Nb3B2 in P4/mbm by r2SCAN, from the optical spectrum => Drude plasma energy ħω_p 4.69 eV
Rh3CaGe7 in R-3c, (11-23) slab by r2SCAN+rVV10 => work function φ 4.2 eV
PtCs2S2 in Immm by HSE06 => computed E_g 2.4 eV
ZnPt5P in P4/mmm, (113) slab by r²SCAN => γ_surf 1.6 J/m^2
BiLa2N in P4/nmm by r2SCAN+rVV10 => net spin moment 0.0 μ_B/atom
GaLaTe2 in P2_1/m by r2SCANh => heat of formation -1.3 eV per atom
BiAs3Te6 in R3m by r2SCAN with the gap of HSE06, with independent particles => optical constant k of the film at 193 nm 1.43, index of refraction of the film at 193 nm 0.96
RhBiTe in P2_13 by r²SCAN => atomic volume 24 Å3/atom
BiSr2RbO5 in Immm by r2SCAN+rVV10 => net spin moment 0.0 μ_B/atom
TaSb3O8 in P-1 by HSE06 => computed min. direct gap 3.88 eV
Tl8S3Cl2 in C2/m by DD-RSH-CAM with spin-orbit coupling => computed E_g 1.1 eV
Cu3SbSe3 in P2_12_12_1 by r²SCAN => r2SCAN electronic dielectric constant 11.56
Zr2ON2 in C2/m by r2SCAN+rVV10 => density 6.21 g cm⁻³, E_hull (compound itself excluded from the hull) 48 meV per atom, E_coh 7.28 eV per atom
PtSiSb in Pbca by HSE06+D3 => computed min. direct gap 0.64 eV, density 10.37 g cm⁻³, E_hull (compound itself excluded from the hull) -30 meV per atom
NiAs2O4 in P4_2/mbc by r2SCAN+U with independent particles and r2SCAN+U's gap, at 589 nm => birefringence at 589 nm (if below the direct band gap) 0.108, real part of the refractive index at 589 nm (provided the direct gap exceeds the photon energy) 2.16
MoCr3 in Cmcm by r2SCAN, from the Fermi surface => average Drude plasma frequency 3.96 eV
HfZn2O4 in P4_122 by HSE06 => computed min. direct gap 4.59 eV, computed SOC-corrected band gap 4.59 eV, density 7.50 g cm⁻³, E_hull (compound itself excluded from the hull) 74 meV per atom
Au2Mg3 in I4/mmm by r²SCAN => net spin moment 0.0 μ_B/atom
zinc-blende AlP in F-43m by ensemble Monte Carlo (on r2SCAN's valleys corrected by HSE06) => percentage fall in electron velocity from its maximum on doubling the field 14 %, peak electron drift velocity 1.53 10⁷ cm/s, applied field needed to bring electrons to 90% of their highest drift velocity 75 kV/cm, MC-simulated electron mobility μ_n along the applied field 670 cm² V⁻¹ s⁻¹, average carrier energy for electrons under a 100 kV/cm applied field 0.156 eV, transient electron drift velocity averaged over the initial 50 nm at 100 kV/cm 1.47 10⁷ cm/s
Ta4Ba3O12 in Im-3m, (310) slab by r²SCAN => γ_surf 1.3 J/m^2
ZrSiO4 in I4_1/amd by r²SCAN (remark: without LO-TO splitting) => highest-frequency Γ mode without LO–TO splitting 1011 cm⁻¹ [observed: highest zone-centre phonon = 1008 cm⁻¹ (zircon, tetragonal, Raman spectroscopy)]
GeSb4Se4 in P-3m1 by r2SCAN+D4 => solar absorptance of a flat surface 44 %, −ε′/ε″ (633 nm) 0.00, reflectance at 633 nm 59 %, variation of reflectance R with polarisation at 633 nm 4 points
CrB-type ScSi, wavelength: 250, thickness: 10 by PBEsol => b* value -2, C*_ab 3, solar absorptance of a flat surface 50 %, visible light transmittance of a film 10 nm thick 26 %, energy width of the hyperbolic regime 0.38 eV, variation of reflectance R with polarisation at 250 nm 7 points
V3Ru2AgO12 in P-1 by r2SCAN+U => net spin moment 0.0 μ_B/atom